orthorhombic Cu₂SiS₃ (Imm2, No. 44) by HSE06 -> theoretical Eg 1.22 eV [observed: Cu2SiS3 (phase not stated): band gap = 2.56 eV]
monoclinic LaTaO₄ (P2/c, No. 13) by HSE06 -> heat of formation -3.36 eV atom⁻¹
hexagonal YbAgSb (P6₃mc, No. 186) by r2SCAN -> compression modulus 61 GPa
tetragonal MnO (P4₂/mnm, No. 136) by a test of r²SCAN+U's magnetic order (no splitting calculated) -> average altermagnetic splitting ⟨ΔE⟩ from HSE06 0.000 eV
rhombohedral VBr₂ (R3̄m, No. 166) by r²SCAN+rVV10 -> magnetic moment 0.00 μ_B/atom
tetragonal CoMnO₄ (I4₁md, No. 109) by r²SCAN+U -> heat of formation -1.33 eV atom⁻¹
α-Gd₂S₃ by PBE -> volume 22.3 Å3/atom [observed: volume = 22.06 Å³/atom (293 K, diffraction)]
rhombohedral NiTiCl₆ (R3̄, No. 148) by r²SCAN+U -> maximum local moment m_max 1.68 Bohr magnetons, saturation magnetic polarisation Js 0.00 T, energy gain of the FM state over the most stable alternative spin configuration -2.4 meV per magnetic atom
rhombohedral Ca₅CdSn₃ (R3̄m, No. 166) by PBEsol -> heat of formation -0.59 eV atom⁻¹
hexagonal FeInO₃ by r²SCAN+U -> magnetic moment 0.00 μ_B/atom
ThCr2Si2-type BaZn₂P₂ by HSE06 -> theoretical lowest direct bandgap 0.98 eV, ρ_calc 5.11 g/cc
orthorhombic CePtIn₄ (Cmcm, No. 63) by r2SCAN -> ρ_calc 9.23 g/cc, ΔE vs. competing phases 2 meV/atom, cohesive energy 3.86 eV atom⁻¹, electronic density of states at the Fermi level N(EF) 0.36 per eV per atom
trigonal LiTlO₂ (P3m1, No. 156) by r2SCAN -> volume 12.9 Å3/atom
tetragonal K₃Ni₂PdF₉ (P4/mmm, No. 123) by r²SCAN+U -> magnetic moment 0.00 μ_B/atom
tetragonal RbAuC₂ (P4/mmm, No. 123) by r2SCAN -> ρ_calc 4.86 g/cc, ΔE vs. competing phases 306 meV/atom, cohesive energy 4.72 eV atom⁻¹
orthorhombic La₃MnSi₆ (Cmcm, No. 63) by r2SCAN -> magnetic moment 0.00 μ_B/atom